## 2H-SiC, +0.5% [0001] uniaxial strain
PBE results
strain energy: 0.415 meV/atom
axial stress under uniaxial loading (tensile positive): 2.598 GPa

## HfZrSeSTe2, two-dimensional structure
PBEsol results
work function: 5.0 eV

## thortveitite-type Lu2Si2O7
PBE results
E_f: -3.2 eV atom⁻¹

## rhombohedral Li2Sb2O3Te3 [R3, rhombohedral]
PBEsol results
cell volume per atom: 21 Å³/atom

## monoclinic ScAlO3 [Cm, monoclinic]
SCAN results
remark: doubtful: it includes the strain energy of another functional's geometry
E_f: -3.5 eV atom⁻¹

## monoclinic HfVO4 [P21/c, monoclinic], -1.6% [010] uniaxial strain
PBEsol results
D(E) averaged from about 0.4 eV below to about 0.4 eV above E_F: 0.419 states/eV per atom
largest local spin magnetic moment μ_spin: 0.987 Bohr magnetons
strain energy: 1.340 meV/atom
axial stress under uniaxial loading (tensile positive): -2.323 GPa

## Sn3SiO8 [R-3], +3% uniaxial strain along [11-20]
r2SCAN results
CBM effective mass: 0.20 mₑ

## rhombohedral TaAl5 [R-3c, rhombohedral]
PBE results
cell volume per atom: 16 Å³/atom

## hexagonal NbP [P-6m2, hexagonal]
SevenNet-l3i5 (machine-learned potential) results
θ_D from the mean sound velocity: 578.0 K

## orthorhombic MnFeCoNi9 [Amm2, orthorhombic]
PBEsol results
cell volume per atom: 11 Å³/atom

## MgHfTiO5 [Amm2]
PBEsol results
bulk modulus K: 161 GPa

## monoclinic LaYLu2O6 [Pm, monoclinic], +2% [100] uniaxial strain, lateral dimensions fixed
r2SCAN results
mean nearest-neighbour (NN) spacing: 2.246 Å
shortest Lu–neighbor distance in the first coordination shell: 2.121 Å

## AgInPCl [P3m1]
PET-OMAD-S+D3(BJ) (machine-learned potential) results
bulk modulus K: 54 GPa

## rhombohedral ordered In0.5Ga0.5Se [R3m, rhombohedral]
PBEsol+D3(BJ) results
bulk modulus K: 36 GPa

## Y2ScAlO6 [P-6m2]
SevenNet-l3i5 (machine-learned potential) results
bulk modulus K: 161 GPa

## trigonal Hf5MoC4 [P-3m1, trigonal], at a pressure of 8 GPa
PBEsol results
a: 3.179 Å
length of lattice vector c: 15.69 Å
theoretical density: 12.54 g cm⁻³
mean nearest-neighbour (NN) spacing: 2.181 Å
shortest C–neighbor distance in the first coordination shell: 2.158 Å
maximum distance from C to its first-shell neighbors: 2.289 Å

## trigonal InVCSn [P3m1, trigonal], at a pressure of 1.5 GPa
PBE results
cell volume per atom: 19 Å³/atom

## Ti3MoAl8 [Imm2], +3% biaxial strain in the (001) plane
PBEsol results
a: 4.018 Å
length of lattice vector b: 4.041 Å
length of lattice vector c: 23.49 Å
theoretical density: 3.965 g cm⁻³
mean nearest-neighbour (NN) spacing: 2.707 Å
shortest Ti–neighbor distance in the first coordination shell: 2.733 Å

## Ag9InBi2 [P-6m2]
PET-OMAD-S (machine-learned potential) results
E_f: 0.1 eV atom⁻¹

## trigonal NbPtS2Se2 [P3m1, trigonal]
PBE+D3(BJ) results
D(E) averaged from about 0.2 eV below to about 0.2 eV above E_F: 0.510 states/eV per atom

## beta-InSe [P63/mmc]
r2SCAN+D3(BJ)-ATM results
bulk modulus K: 26 GPa
measured: InSe (phase not stated): bulk modulus = 24 GPa

## orthorhombic ordered AlP0.6As0.4 [Imm2, orthorhombic]
GFN1-xTB (tight binding) results
polycrystalline shear modulus in the Voigt-Reuss-Hill approximation: 34.30 GPa
Hill Young's modulus E_H: 88.24 GPa
VRH Poisson's ratio: 0.286
calculated Vickers hardness (empirical relation): 5.179 GPa
longitudinal wave velocity of the polycrystalline aggregate: 6.263 km s⁻¹
transverse acoustic velocity v_T in polycrystalline form: 3.426 km s⁻¹

## tetragonal Na2LaNdO4 [I-4m2, tetragonal], +2% [110] uniaxial strain
PBEsol results
remark: doubtful: the cell may not be fully relaxed
axial stress under uniaxial loading (tensile positive): 2.397 GPa

## rhombohedral SrZrN2 [R-3m, rhombohedral]
WC results
computed direct gap E_g,dir: 0.662 eV

## rhombohedral Pd3Cu3Sn2 [R-3m, rhombohedral]
PBEsol results
D(E) averaged from about 0.2 eV below to about 0.2 eV above E_F: 0.343 states/eV per atom

## trigonal ScYAlN3 [P3m1, trigonal]
LDA results
C33: 448.4 GPa
C44: 133.2 GPa
VRH Poisson's ratio: 0.247
longitudinal wave velocity of the polycrystalline aggregate: 8.735 km s⁻¹
transverse acoustic velocity v_T in polycrystalline form: 5.060 km s⁻¹
θ_D from the mean sound velocity: 751.8 K

## β-Sn3N4
PET-MAD-S 1.6 (machine-learned potential) results
softest optical mode frequency at q = 0 (negative if unstable): 41.95 cm⁻¹

## Al3FeCo2Ni2 [I4mm], +0.8% uniaxial strain along [100]
EAM (force field) results
cell volume per atom: 13 Å³/atom

## hexagonal HfHgGa [P-6m2, hexagonal]
AM05 results
D(E) averaged from about 0.4 eV below to about 0.4 eV above E_F: 0.429 states/eV per atom

## ReSSe [P-6m2]
r2SCAN+D3(BJ) results
E_f: -0.3 eV atom⁻¹

## hexagonal Pd2Ga [P-62m, hexagonal]
r2SCAN results
cell volume per atom: 15 Å³/atom
measured: Pd2Ga (Pnma): volume = 14.54 Å³/atom (diffraction)

## Zr3Si5C8 [P3m1], +1% uniaxial strain along [0001]
HSE06 results
computed energy band gap: 1.5 eV